With DFT (PBEsol), we obtain for a two-dimensional crystal of AlFeP2S6 (uniaxial ε = +2.4% along the shortest lattice translation) an IP of 4.49 eV.

With DFT (PBE), we obtain for cubic SrBaRu2O6 (Fm-3m) (at a pressure of 4 GPa) a magnetization M of 0.34 μB per atom.

Calculations on perovskite RbMnF3 with r2SCAN0 yield a largest atomic spin magnetic moment of 4.644 μ_B.

With DFT (PBEsol), we obtain for D019 Ti3Ga (P63/mmc) (+0.75% biaxial strain in the (0001) plane) a volume per atom of 15.9 Å³ per atom. In the lab, unstrained Ti3Ga (P63/mmc) shows a volume of 16.54 Å³/atom (diffraction).

With DFT (PBE), we obtain for rhombohedral ordered Ta0.5Nb0.5C (R-3m) (biaxially strained by +3.6% in the (0001) plane, cell otherwise fixed) a D(E) averaged from about 0.2 eV below to about 0.2 eV above EF of 0.361 states/eV per atom, an average electron speed at the Fermi level of 6.963 10⁵ m/s, an E_strain of 62.60 meV atom⁻¹ and an avg. in-plane stress (+ = tension) of 22.61 GPa.

With DFT (PBEsol), we obtain for orthorhombic BaPbHf2O6 (Pmm2) (remark: doubtful) a directionally averaged hole effective mass (harmonic mean) of 1.585 m0.

With DFT (PBEsol), we obtain for rhombohedral La2TiBiO6 (R3) (at a pressure of 4 GPa) a largest atomic spin magnetic moment of 0.095 μ_B.

With r2SCAN+D4, we obtain for orthorhombic NaI (Cmmm) (remark: doubtful: it relaxed to a cell whose proportions differ from the given one's by over 8%) a volume per atom of 35.7 Å³ per atom. When NaI (Fm-3m) is measured, the volume is 33.90 Å³/atom (diffraction).